Simulation summary

With DD-r2SCANH with spin-orbit coupling, we obtain for Ra2Ba4Au3Sb3 in P-3m1, no. 164 a theoretical energy band gap of 1.10 eV. Calculations on the (121) face of YMnScS4 in Imma, no. 74 with DFT-r2SCAN yield a γ_surf of 0.76 J m-2. With DFT-r2SCAN, we obtain for NbPS in Immm, no. 71 a K_0 of 150 GPa. With r2SCAN+rVV10, we obtain for Bi2Ni2S5 in P-3 a ρ of 5.94 g/cc, a signed distance to the hull of all other phases (positive above) of 108 meV/atom and an E_coh per atom of 3.74 eV atom⁻¹. Calculations on tetragonal rutile VO2 with r2SCAN+U yield a rigidity modulus of 130 GPa and a Young's modulus E of 336 GPa. With DFT-r2SCAN, we obtain for Co2IrSn in P3m1, no. 156 a ρ of 11.72 g/cc, a signed distance to the hull of all other phases (positive above) of 23 meV/atom, an E_coh per atom of 5.06 eV atom⁻¹ and a N(E_F) of 0.66 per eV per atom. With DFT-HSE06, we obtain for orthorhombic BaSi2 in Pnma a theoretical smallest direct band-gap energy E_g,dir of 1.34 eV. In experiments on BaSi2 (Pnma), the smallest direct gap is 1.39 eV (film, 500 nm, 295 K, direct absorption edge from photocurrent spectrum). With r2SCAN+rVV10, we obtain for Zn3NiTe5 in P3, no. 143 (remark: the magnetic order is undecided) a largest atom-resolved magnetic moment of 0.40 μB, a magnetization of 0.01 T, a magnitude of the spin polarization at the Fermi level of 12 % and a ferromagnetic stabilization energy relative to the lowest competing magnetic order of 0.0 meV per magnetic atom.